Calculations on a neutral tellurium vacancy (site 1 of 4) in Mg₃Zn₅Se₄Te₄ (space group Pm) (supercell size: 32 atoms) with DD-RSH-CAM yield a calculated maximum gap around the Fermi energy of 2.240 eV and a calculated highest occupied to lowest unoccupied eigenvalue gap of 2.240 eV.

With hybrid DFT (HSE06), we obtain for a neutral hydrogen interstitial defect in TiGeO₄ (space group Cm) (supercell size: 36 atoms) a calculated maximum gap around the Fermi energy of 3.754 eV, a calculated highest occupied to lowest unoccupied eigenvalue gap of 0.452 eV, a net magnetic moment of the simulation cell (spin only) of 1 μB and a largest atomic spin magnetic moment of 0.380 μB.

Calculations on a neutral B vacancy in GaAl2BP4 (space group P3m1) (32-atom cell) with DD-PBE0 (remark: doubtful: the moment doesn't fit the electron count, so bands are partly filled on this k-mesh) yield a calculated maximum gap around the Fermi energy of 0.652 eV, a calculated highest occupied to lowest unoccupied eigenvalue gap of 0.000 eV, a net magnetic moment of the simulation cell (spin only) of 0.500 μB and a largest atomic spin magnetic moment of 0.118 μB.

Calculations on Mg₃WO₆ (space group R3̄) with hybrid DFT (HSE06) yield a calculated maximum gap around the Fermi energy of 4.918 eV and a calculated highest occupied to lowest unoccupied eigenvalue gap of 4.918 eV.

With hybrid DFT (HSE06), we obtain for a neutral Al vacancy (site 1 of 4) in ScAlN2 (space group Pm) (32-atom cell) (remark: doubtful) a calculated maximum gap around the Fermi energy of 1.510 eV, a calculated highest occupied to lowest unoccupied eigenvalue gap of 1.510 eV and a net magnetic moment of the simulation cell (spin only) of 1 μB.

With hybrid DFT (HSE06), we obtain for a neutral Ga vacancy (site 2 of 3) in Ga5Al3Sb8 (space group Amm2) (32-atom cell) a calculated maximum gap around the Fermi energy of 0.814 eV and a calculated highest occupied to lowest unoccupied eigenvalue gap of 0.000 eV.

Calculations on Sn₃Si₃N₈ (space group C2) with r²SCAN0 yield a calculated maximum gap around the Fermi energy of 3.811 eV and a calculated highest occupied to lowest unoccupied eigenvalue gap of 3.811 eV.

Calculations on tungsten substituting for vanadium in calcium orthovanadate (space group C2/m) (1/8 substitution) with LDA+U yield a calculated maximum gap around the Fermi energy of 2.965 eV and a calculated highest occupied to lowest unoccupied eigenvalue gap of 0.522 eV. Experiment gives undoped Ca3V2O8 (R3c) a band gap of 3.55 eV (powder, UV-vis diffuse reflectance).

With DFT (r2SCAN), we obtain for a neutral strontium vacancy in a sheet of SrGe₂As₂ (supercell size: 35 atoms) a calculated maximum gap around the Fermi energy of 0.729 eV and a calculated highest occupied to lowest unoccupied eigenvalue gap of 0.000 eV.

With DFT (PBEsol), we obtain for lanthanum substituting for erbium in KErS₂ (space group R3̄m) (1/7 substitution) a calculated maximum gap around the Fermi energy of 0.236 eV and a calculated highest occupied to lowest unoccupied eigenvalue gap of 0.236 eV.

Calculations on Zr substituting for Er in RbErO2 (space group R-3m) (1 in 7) with DFT (PBEsol) yield a calculated maximum gap around the Fermi energy of 0.570 eV and a calculated highest occupied to lowest unoccupied eigenvalue gap of 0.000 eV.

Calculations on zinc substituting for silver in Na₂AgCl₃ (space group C2/m) (1/5 substitution) with DFT (PBEsol) (remark: doubtful: it relaxed to a cell whose proportions differ from the given one's by over 8%) yield a calculated maximum gap around the Fermi energy of 1.588 eV and a calculated highest occupied to lowest unoccupied eigenvalue gap of 0.000 eV.

Calculations on Rh substituting for Sn in SrSnO3 (space group Imma) (25% Rh) with hybrid DFT (HSE06) (remark: doubtful) yield a calculated maximum gap around the Fermi energy of 1.387 eV. In experiments on undoped SrSnO3 (orthorhombic, Pnma), the optical gap is 3.88 eV (powder, UV-Vis reflectance).

Calculations on a neutral Sr vacancy in a sheet of SrO4Cl2 (28-atom cell) with SCAN yield a calculated maximum gap around the Fermi energy of 3.248 eV and a calculated highest occupied to lowest unoccupied eigenvalue gap of 0.000 eV.

Calculations on tellurium substituting for iodine in Li₂YO₆I (space group R3̄) (1/4 substitution) with DFT (PBEsol) yield a calculated maximum gap around the Fermi energy of 2.747 eV and a calculated highest occupied to lowest unoccupied eigenvalue gap of 0.000 eV.

Calculations on Se substituting for Sb (site 1 of 3) in Al8P2As3Sb3 (space group Cm) (1 in 12) with hybrid DFT (HSE06) yield a calculated maximum gap around the Fermi energy of 1.487 eV and a calculated highest occupied to lowest unoccupied eigenvalue gap of 0.000 eV.